HfMoN$_2$ in P$\bar{6}$m2 | PBEsol | volume 10.6 Å³/atom
Ti$_2$NbCu$_3$ in P3m1, at 15 GPa | PET-MAD-S 1.6 (machine-learned potential) | volume 13.2 Å³/atom
Co$_3$NiSi$_8$ in Pm$\bar{3}$m, -3% biaxial strain in the (110) plane | PET-OMAD-S (machine-learned potential) | volume 12.1 Å³/atom
NbWSi in P$\bar{6}$2m | PET-OMat-S (machine-learned potential) | volume 15.7 Å³/atom
MgNbOs$_2$C$_4$ in P4mm | PBE | volume 12.0 Å³/atom
CuCo$_4$AlSe$_8$ in F$\bar{4}$3m | PET-OMat-S (machine-learned potential) | volume 18.6 Å³/atom
Sr$_2$HfTiO$_6$ in P4/mmm | r²SCAN+rVV10 | volume 12.8 Å³/atom
IrWO$_5$ in Amm2, +1.6% biaxial strain in the (001) plane | PBEsol | volume 13.4 Å³/atom
SrMnSi$_2$ in I4/mmm, at 4 GPa | PBE | volume 20.1 Å³/atom
Ta3VSe10 in Pm | LDA | volume 26.2 Å³/atom
trigonal Se in P3$_2$21 | PET-MAD-S 1.6+D3(BJ) (machine-learned potential) (remark: doubtful: it relaxed to a cell whose proportions differ from the given one's by over 8%) | volume 27.6 Å³/atom; vs experiment: volume = 26.10 Å³/atom (diffraction)
AgCuGeSe$_3$ in Cm | SevenNet-l3i5 (machine-learned potential) | volume 24.4 Å³/atom